First-principles data

Q: What does PET-MAD-S 1.6 (machine-learned potential) give for TcMgF$_6$ (R$\bar{3}$)?
A: The atomic volume is 12.6 A^3/atom.

Q: What does PBE+U give for ReCrLa$_3$O$_9$ (P$\bar{1}$)?
A: The unit-cell parameter a is 5.658 Å, the b lattice parameter is 6.989 Å and the c-axis lattice parameter is 11.23 Å.

As measured, unstrained Co3Si (phase not stated) has a band gap of 0 eV (metallic, no gap).
Task: estimate the r2SCAN+rVV10 result for Co$_3$Si (P6$_3$/mmc) (uniaxial ε_[1$\bar{1}$00] = +3%, ε$_⊥$ = 0).
Answer: calculated electronic band gap 0.00 eV

Task: estimate the PET-OMat-S (machine-learned potential) result for SiGe$_7$P$_{16}$ (R$\bar{3}$).
Answer: formation energy 0.04 eV atom⁻¹

Q: What does GGA-PBEsol give for MgMn3SeTe3 (Amm2) (remark: not the ground state)?
A: The formation energy is -0.14 eV atom⁻¹.

Task: estimate the r2SCAN+D3(BJ) result for Zr$_2$Hf$_2$S$_5$Te$_3$ (Pm) (uniaxial ε_[001] = -3.6%, ε$_⊥$ = 0).
Answer: average nearest-neighbor distance ⟨d$_{NN}$⟩ 2.606 Å, minimum first-shell coordination distance d$_{min}$ of Hf 2.496 Å and d$_{max}$ from Hf to its first coordination shell 2.868 Å

Task: estimate the SOGGA11 result for MgSc3Ru6Ni2 (R3m).
Answer: formation energy -0.35 eV atom⁻¹

Q: What does GGA-PBEsol give for Tl$_2$NaKCl$_8$ (I$\bar{4}$) (uniaxial ε_[100] = -3%, ε$_⊥$ = 0)?
A: The m$_e$* is 0.50 m0.

Task: estimate the HSE result for KNaSe (P4/nmm) (remark: doubtful: it includes the strain energy of another functional's geometry).
Answer: formation energy -1.21 eV atom⁻¹

Q: What does PET-OMat-S (machine-learned potential) give for Ag2HgSnS2Se2 (C2)?
A: The atomic volume is 27.2 A^3/atom.

Q: What does HSE give for hexagonal Zr4PbCdC2 (P-6m2)?
A: The calculated electronic band gap is 0.00 eV.

Task: estimate the vdW-DF2 result for AuC$_6$F$_5$ (Cmcm).
Answer: calculated direct band gap 2.742 eV

Task: estimate the r2SCAN+D3(BJ) result for C$_{11}$H$_{12}$FIN$_4$O$_3$ (P1) (at 0.5 GPa).
Answer: softest optical mode frequency at q = 0 (negative if unstable) 48.40 1/cm

Task: estimate the r²SCAN result for BiInAg$_2$I$_6$ (R3).
Answer: Θ$_D$ (elastic) 86.09 K

In the lab, unstrained Ta2O5 (Amm2) shows a band gap of 4.0 eV (powder, diffuse reflectance).
Q: What does GW (G0W0 from HSE06) give for B-tantala (biaxial ε$_∥$ = +2%, (100) plane)?
A: The calculated direct band gap is 5.228 eV.

Task: estimate the GGA-PBEsol result for B20 RuGe (P213) (+1.5% uniaxial strain along [001]).
Answer: atomic volume 14.1 A^3/atom